First-principles data

Ga₂PN in P-4m2 by PET-OMAD-S (machine-learned potential) -> vt (polycrystal) 3.619 km/s, elastic-constant Debye temperature TD 481.8 K
ordered AlP₀.₅As₀.₅ in P3m1, +1.2% biaxial strain in the (0001) plane by DFT (PBEsol) -> vt (polycrystal) 3.683 km/s, elastic-constant Debye temperature TD 435.1 K
ordered ZnS₀.₅Te₀.₅ in P-4m2, +1.5% biaxial strain in the (001) plane by DFT (PBEsol) -> vt (polycrystal) 2.320 km/s, elastic-constant Debye temperature TD 268.8 K
ZnGeN₂ (zinc germanium nitride) in R-3m, +1% biaxial strain in the (0001) plane by DFT (PBEsol) -> vt (polycrystal) 3.621 km/s, elastic-constant Debye temperature TD 565.8 K
ordered Ba₀.₇₅Sr₀.₂₅Cl₂ in Pm-3m by PET-OMAD-S (machine-learned potential) -> vt (polycrystal) 1.703 km/s, elastic-constant Debye temperature TD 182.3 K
GaBP2 in P3m1 by DFT (PBE) -> vt (polycrystal) 4.651 km/s, elastic-constant Debye temperature TD 604.7 K
Al4PAs3 in R3m by DFT (PBEsol) -> vt (polycrystal) 3.473 km/s, elastic-constant Debye temperature TD 409.0 K
K₄BrF₃ in Pm-3m by DFT (PBEsol) -> vt (polycrystal) 2.267 km/s, elastic-constant Debye temperature TD 258.5 K
ordered K₂Te₀.₇₅Se₀.₂₅ in Pm-3m by DFT (PBEsol) -> vt (polycrystal) 1.708 km/s, elastic-constant Debye temperature TD 162.7 K
La₄P₃Se in Pm-3m by PET-OMAD-S (machine-learned potential) -> vt (polycrystal) 1.944 km/s, elastic-constant Debye temperature TD 216.8 K
Sc₂NiPdSb₂ in P-4m2 by PET-OMAD-S (machine-learned potential) -> vt (polycrystal) 2.762 km/s, elastic-constant Debye temperature TD 339.9 K
Cs₂RbI₃ in P-3m1 by DFT (LDA) -> vt (polycrystal) 1.445 km/s, elastic-constant Debye temperature TD 137.5 K
Si3GeO8 in Immm by PET-OMAD-S (machine-learned potential) -> vt (polycrystal) 6.224 km/s, elastic-constant Debye temperature TD 1015 K
MgZnSe2 in R-3m, -2.4% uniaxial strain along [0001] by DFT (PBEsol) -> vt (polycrystal) 2.537 km/s, elastic-constant Debye temperature TD 315.9 K
TaMo₃ in Cmmm by DFT (PBEsol) -> vt (polycrystal) 3.034 km/s, elastic-constant Debye temperature TD 402.2 K
alpha-germanium telluride, -0.75% biaxial strain in the (0001) plane by DFT (PBEsol) -> vt (polycrystal) 2.334 km/s, elastic-constant Debye temperature TD 259.0 K [lab value: unstrained GeTe (R3m): transverse speed of sound 1.8 km/s (polycrystal, resonant ultrasound spectroscopy), Debye temperature 166 K (calorimetric, low-temperature limit)]
ordered YAs₀.₇₅P₀.₂₅ in Pm-3m by DFT (LDA) -> vt (polycrystal) 3.274 km/s, elastic-constant Debye temperature TD 381.1 K
CaAlSiH in P3m1, -1% biaxial strain in the (0001) plane by DFT (PBEsol) -> vt (polycrystal) 4.191 km/s, elastic-constant Debye temperature TD 541.5 K
CoRh₂Al₃ in P-3m1 by PET-OMAD-S (machine-learned potential) -> vt (polycrystal) 3.524 km/s, elastic-constant Debye temperature TD 503.4 K
LiAgIn₂Te₄ in I-4 by PET-OMAD-S (machine-learned potential) -> vt (polycrystal) 1.609 km/s, elastic-constant Debye temperature TD 167.6 K
ordered CdTe₀.₂₅S₀.₇₅ in P-43m by DFT (PBEsol) -> vt (polycrystal) 1.771 km/s, elastic-constant Debye temperature TD 198.2 K
Ta₂NbB₆ in R-3m by DFT (PBE) -> vt (polycrystal) 4.456 km/s, elastic-constant Debye temperature TD 699.8 K
ordered NaI₀.₂₅Br₀.₇₅ in Pm-3m by PET-OMAD-S (machine-learned potential) -> vt (polycrystal) 1.814 km/s, elastic-constant Debye temperature TD 197.8 K
InGaAl2N4 in P-42m by DFT (PBEsol) -> vt (polycrystal) 4.236 km/s, elastic-constant Debye temperature TD 616.7 K